DFT results

Within evGW0@r2SCAN, MgGeTeO6 (space group P312) is found to have a calculated E_gap of 6.1 eV.
Within GW (G0W0@PBE), Ga4Pb4GeS12 (space group P-421c, tetragonal) (biaxially strained by +3.6% in the (001) plane) is found to have a calculated E_gap of 3.1 eV. Measurements on unstrained Ga4Pb4GeS12 (P-421c) find a band gap of 2.35 eV (optical spectrum).